Calculated properties

Cd2STe (P-4m2), +0.5% biaxial strain in the (110) plane
functional: Stillinger-Weber (force field)
volume per atom: 29.3 Å^3/atom

GaHfZn2 (P4/mmm)
functional: LDA
volume per atom: 15.2 Å^3/atom

GeO4Ti (P-4m2)
functional: rigid-ion Morse (force field)
remark: doubtful: it relaxed to a cell whose proportions differ from the given one's by over 8%
volume per atom: 11.0 Å^3/atom

In2O3 (P-3m1)
functional: PET-OMat-S+D3(BJ) (machine-learned potential)
volume per atom: 12.6 Å^3/atom
experiment: In2O3 (R-3c): volume 12.61 Å³/atom (diffraction)

Fe2I2O5Sr3 (I4/mmm)
functional: PBE+D3(BJ)
volume per atom: 18.1 Å^3/atom

Fe3Te3Tl (P63/m)
functional: SevenNet-l3i5 (machine-learned potential)
volume per atom: 23.7 Å^3/atom
experiment: volume 22.84 Å³/atom (diffraction)

Mo12Pt2AgAl (P2/m)
functional: EAM (force field)
volume per atom: 16.3 Å^3/atom

AsCd (P63/mmc)
functional: PET-MAD-S 1.6 (machine-learned potential)
remark: doubtful: it relaxed to a cell whose proportions differ from the given one's by over 8%
volume per atom: 22.4 Å^3/atom

MgO8Sc4Zn (F-43m), -2.4% axial strain in the [001] direction
functional: rigid-ion Morse (force field)
volume per atom: 11.8 Å^3/atom

wurtzite AlP
functional: SevenNet-l3i5 (machine-learned potential)
volume per atom: 20.9 Å^3/atom

AgAlLi4Pt2 (R-3m)
functional: PBEsol
volume per atom: 13.1 Å^3/atom

Al3O6V (R3)
functional: PBE
volume per atom: 9.2 Å^3/atom

hcp Y, at 4 GPa
functional: PET-MAD-S 1.6 (machine-learned potential)
volume per atom: 30.3 Å^3/atom
experiment: Y (P63/mmc) at ambient pressure: volume 33.18 Å³/atom (diffraction)

Ga5InN6 (P31m)
functional: GFN1-xTB (tight binding)
volume per atom: 13.5 Å^3/atom

L12-ordered Fe3Pt, +1% axial strain in the [001] direction
functional: PET-OMat-S (machine-learned potential)
volume per atom: 13.1 Å^3/atom
experiment: unstrained Fe3Pt (Pm-3m): volume 12.97 Å³/atom (diffraction)

Hg5Se2Te3 (R3m), +1% biaxial strain parallel to (001)
functional: r2SCAN
volume per atom: 33.5 Å^3/atom

S2V (P-3m1), +3.6% biaxial strain parallel to (0001)
functional: rVV10
volume per atom: 18.3 Å^3/atom

O10Ta3V (Pm)
functional: revPBE+D3(BJ)-ATM
volume per atom: 13.6 Å^3/atom

Cu3Au-type PbPt3
functional: PBEsol
volume per atom: 16.8 Å^3/atom
experiment: volume 16.71 Å³/atom (diffraction)

GeO8Si3 (P3m1)
functional: PBEsol
volume per atom: 18.0 Å^3/atom

cubic GeTe (Fm-3m)
functional: CHGNet 0.3.0 (machine-learned potential)
volume per atom: 27.2 Å^3/atom
experiment: volume 27.16 Å³/atom (diffraction)

Cd2MgS3 (P3m1)
functional: LDA
volume per atom: 23.6 Å^3/atom

Co2FeMnNi4 (Pmm2), +0.75% biaxial strain parallel to (001)
functional: MACE-MPA-0 (machine-learned potential)
volume per atom: 11.4 Å^3/atom

Al4AsP2Sb (P-42m), -3.6% axial strain in the [110] direction
functional: PBE
volume per atom: 23.2 Å^3/atom

tetragonal NbRu
functional: r2SCAN
volume per atom: 15.8 Å^3/atom
experiment: volume 15.88 Å³/atom (diffraction)

AlW7 (Cmmm)
functional: PBEsol
volume per atom: 15.6 Å^3/atom

rock-salt HfN (Fm-3m)
functional: revPBE
volume per atom: 11.8 Å^3/atom
experiment: volume 11.53 Å³/atom (diffraction)

Al2Co2Cu (R-3m), -3.6% biaxial strain parallel to (0001)
functional: PET-OMat-S (machine-learned potential)
volume per atom: 12.0 Å^3/atom

AlCu (Pm-3m)
functional: EAM (force field)
volume per atom: 11.5 Å^3/atom
experiment: AlCu (C2/m): volume 14.03 Å³/atom (diffraction)

AsPTa2 (Imm2), +1.5% axial strain in the [100] direction
functional: PBE
volume per atom: 16.9 Å^3/atom

vacancy-ordered double perovskite Cl6Cs2Pt, +0.5% axial strain in the [111] direction
functional: PET-MAD-S 1.6 (machine-learned potential)
volume per atom: 30.8 Å^3/atom
experiment: unstrained Cl6Cs2Pt (Fm-3m): volume 29.41 Å³/atom (diffraction)

B2CNi2Y (I4/mmm)
functional: PBEsol
volume per atom: 10.6 Å^3/atom